Computed values

[HSE06] Co₄Ge₆Mn(001) (space group I4̄2m), 4.3 Å film: calculated electronic band gap = 0.00 eV
[HSE12+SOC] AuBaSn₃ (space group I4mm): calculated electronic band gap = 0.00 eV
[HSE06+D3] chromium disulfide (CrS₂) (space group R3m), two-dimensional (2D) nanosheet, 2 layers: calculated electronic band gap = 1.43 eV
[sX-LDA] CuMgP (space group P6₃mc): calculated electronic band gap = 0.56 eV
[r2SCAN] CsMo₂O₈V(101̄0) (space group P3̄m1), 4.9 Å film: calculated electronic band gap = 0.83 eV
[PBEsol] CF₂Ho₂, film, in (112̄0) orientation,, about 7 Å thick, with Y for the outermost Ho: calculated electronic band gap = 0.37 eV
[HSE06] V₇W₆(101̄1) (space group R3̄m), 4.2 Å film: calculated electronic band gap = 0.00 eV
[LDA] Y3InN (space group Pm-3m): calculated electronic band gap = 0.00 eV
[HSE12s] ordered W₀.₅Mo₀.₅Pt₂, film, in (110) orientation,, about 8 Å thick: calculated electronic band gap = 0.00 eV
[HISS+SOC] As₂BIn₃Sb₂(010) (space group Cm), 10.5 Å film: calculated electronic band gap = 1.35 eV
[LDA] Co₂Pt (space group I4/mmm): calculated electronic band gap = 0.00 eV
[LDA] Ge₂O₆Zr (space group P3̄1m): calculated electronic band gap = 3.48 eV
[HISS] Ag₂AuIn(100) (space group I4̄m2), 4.2 Å film: calculated electronic band gap = 0.00 eV
[vdW-DF3-opt1] Rh₅Ti (space group Cmmm): calculated electronic band gap = 0.00 eV
[HISS] BaReF6 (space group R-3m), (11-20) surface, 11.2 Å film: calculated electronic band gap = 4.72 eV
[HSE06] CdGe₂Mn₂Re (space group Cccm): calculated electronic band gap = 0.00 eV
[LDA] RuTlF6 (space group R-3m), (11-20) surface, 3.8 Å film: calculated electronic band gap = 0.81 eV
[MGGAC] ordered Ag₂CdSi₀.₅Ge₀.₅S₂Se₂ (space group Amm2): calculated electronic band gap = 1.26 eV
[WC] Cu₆NiPt(010) (space group C2/m), 9.1 Å film: calculated electronic band gap = 0.00 eV
[WC] Au₁₀MoRe (space group Imm2): calculated electronic band gap = 0.00 eV
[BLYP] AuBr₇Cs₂(100) (space group I4/mmm), 11.9 Å film: calculated electronic band gap = 0.92 eV
[WC] Rh2In3, (0001) film, about 11 Å thick, with Cd for the outermost In: calculated electronic band gap = 0.00 eV
[HSE06] BaNi₂Si(100) (space group Pmmn), 10.0 Å film: calculated electronic band gap = 0.00 eV
[HSE06] NbO₃Sr(112̄0) (space group R3̄c), 11.4 Å film: calculated electronic band gap = 0.00 eV
[r2SCAN] GePtYb(010) (space group Pnma), 4.4 Å film: calculated electronic band gap = 0.00 eV [observed: bulk GePtYb (Pnma): band gap = 0 eV (a metal, no gap)]
[DD-PBE0] gallium antimonate (GaSbO₄) (space group C2/m): calculated electronic band gap = 3.99 eV
[HISS] NiTi2O5 (space group Cmcm), (001) surface, 14.8 Å film: calculated electronic band gap = 4.31 eV
[HSE06] RaCd2Sb2 (space group P-3m1): calculated electronic band gap = 0.46 eV
[r²SCAN-L] LiPd₂Pt (space group Cmmm): calculated electronic band gap = 0.00 eV
[HLE16] GeO₆Pd₂ (space group C2/m): calculated electronic band gap = 1.31 eV
[HSE06] Co₂GeLaN (space group Cmcm) (remark: doubtful: the cell isn't fully relaxed): calculated electronic band gap = 0.00 eV
[HSE06] CoCu₂Ni(112̄0) (space group R3m), 5.0 Å film: calculated electronic band gap = 0.00 eV